DFT (r2SCAN) gives CoNi3Si8 [Cmmm] a mean density of states in a window of roughly ±0.4 eV centred on E_F of 0.155 states/eV per atom.
PET-OMat-S+D3(BJ) (machine-learned potential) gives In2Al3As4Sb [R3m] a lowest ω_opt(Γ) (< 0 if imaginary) of 33.45 1/cm.
DFT (PBE) predicts that Mg2CdZnTe4 [Pm] (remark: without LO-TO splitting) has a highest-frequency Γ mode without LO–TO splitting of 251 1/cm.
PET-OMat-S (machine-learned potential) predicts that L10 CoPt [P4/mmm] has a volume per atom of 13.4 A^3/atom. In the lab, CoPt (P4/mmm) shows a volume of 13.34 Å³/atom (diffraction).
MACE-MPA-0 (machine-learned potential) gives PtTe [P42/mmc] (remark: without LO-TO splitting) a highest-frequency Γ mode without LO–TO splitting of 193 1/cm. In experiments on PtTe (R-3m), the highest zone-centre phonon is 185.1 cm⁻¹ (film, Raman).
rev-vdW-DF2 predicts that ZnSnO2 [P4/nmm] (remark: doubtful) has a volume per atom of 15.1 A^3/atom.
DFT (PBEsol) gives CdZnO2 [P-4m2] (+1.2% biaxial strain in the (001) plane) a calculated VBM–CBM gap of 0.00 eV.
DFT (PBEsol) gives Pd [Fm-3m] an elastic stiffness constant C44 of 81.62 GPa, a Poisson's ratio from the Hill-averaged bulk and shear moduli of 0.376, a v_L (polycrystal) of 4.799 km/s, a v_t (polycrystal) of 2.142 km/s and a Debye temperature derived from elastic moduli of 294.5 K. In the lab, it shows a C44 of 71.7 GPa (single crystal), a Poisson's ratio of 0.39 (296 K, annealed), a longitudinal speed of sound of 4.68 km/s (polycrystal), a transverse speed of sound of 2.005 km/s (cubic, 0 K) and a Debye temperature of 274 K (compiled low-temperature limit).